Simulation summary

compound  symmetry  system  functional  remark  result  experiment
MoTe₄V  Cm  two-dimensional (2D) nanosheet, 1 layer thick  r2SCAN+D3(BJ)  -  mean NN distance 2.707 Å; separation of the outermost nuclei along the surface normal 4.119 Å; lattice constant a 3.313 Å; b 6.365 Å  -
LaYGeSe  R3m  (11-20) surface, 6.3 Å film  LDA  doubtful: it includes the strain energy of another functional's geometry  surface energy per unit area 1.4 J/m2  -
Al₇Ca₃Mg₂  C2/m  -  LDA  doubtful: it includes the strain energy of another functional's geometry  E_f -0.2 eV per atom  -
CuZnGaS3  Cm  -  PBEsol  -  calculated electronic band gap 0.6 eV  -
Sc₃Zr  -  thin (0001)-oriented layer, ca. 8 Å thick  PBEsol  -  calculated electronic band gap 0.0 eV  -
Au₂CaGe₂  I4/mmm  neutral interstitial H atom, 25 atoms per supercell  HSEsol  -  average DOS within approximately ±0.4 eV of the Fermi level 0.256 states/eV per atom  -
FeHf₂PdSb₂  I4̄2d  -  PBEsol  -  atomic volume 19 Å3/atom  -
GaInN₃Sc  Cc  Cd substitutional on Sc, 1/6 substitution  PBEsol  -  ΔE_sub 5.8 eV  -
C₂NTi₉Zn₃  P3̄m1  -  PET-MAD-S 1.6 (machine-learned potential)  -  transverse elastic wave velocity in the polycrystal 3.473 km/s; Debye temperature Θ_D from the average sound velocity 481.1 K  -
Ga₉Hf₂Sc  P4/mmm  neutral Sc vacancy, 48 atoms per supercell  r²SCAN  -  average outward relaxation of the first-neighbor shell around the defect -0.119 Å; maximum host-atom displacement Δr_max 0.124 Å  -
CoPd₃(110) surface  P4/mmm  thickness t = 3.8 Å  HSE12s  doubtful: it includes the strain energy of another functional's geometry  surface energy per unit area 1.5 J/m2  -
AgCsRbSb  P2₁/m  neutral Cs vacancy, 32 atoms per supercell  r2SCAN+D4  -  M_tot per cell 1 μ_B; largest atomic spin magnetic moment 0.080 μ_B  -
C40 tantalum digermanide  -  -  PBEsol  -  atomic volume 16 Å3/atom  volume = 15.79 Å³/atom (diffraction)
Ag₂AlGaO₄  I4̄  -  HSE06  -  directional harmonic mean hole mass ⟨1/m_h*⟩⁻¹ 2.397 m_e  -
Co₃MoRu₆  P3m1  -  HSE06  doubtful  E_f 0.1 eV per atom  -
Co₆Ga₅Ge  Cmmm  -  r²SCAN  doubtful; without LO-TO splitting  ω_max(Γ) 269 cm^-1  -
AgLaO(100) surface  P4/nmm  thickness t = 8.0 Å  HISS+SOC  -  ionisation energy 2.5 eV  -
rocksalt lead telluride  Fm3̄m  Re substitutional on Pb, 6.25% Re doping  HSE03  -  M_tot per cell 1 μ_B; largest atomic spin magnetic moment 0.888 μ_B  -
CdCl₆SnTl₂  R3  Bi substitutional on Sn, 1/4 substitution  PBEsol  -  calculated widest band gap in the vicinity of the Fermi level 1.720 eV; calculated occupied-unoccupied gap 0.000 eV  -
AlSi₂Zr₂  Immm  -  r2SCAN+SOC  -  average DOS within approximately ±0.2 eV of the Fermi level 0.414 states/eV per atom  -
InSiTe₃  P3̄1m  Bi substitutional on In, 1/6 substitution  HSE06  -  calculated widest band gap in the vicinity of the Fermi level 1.002 eV; calculated occupied-unoccupied gap 1.002 eV  -
Ir₃Ti₄  P6₃/m  -  PBEsol  -  atomic volume 15 Å3/atom  -
arsenic dioxide  -  Se substitutional on O (site 1 of 3) in a sheet, 1/16 substitution  r²SCAN  doubtful  E_vac − E_CBM 4.1 eV  -
Bi2Sb2SeTe5  P2/m  -  LDA  -  E_f -0.2 eV per atom  -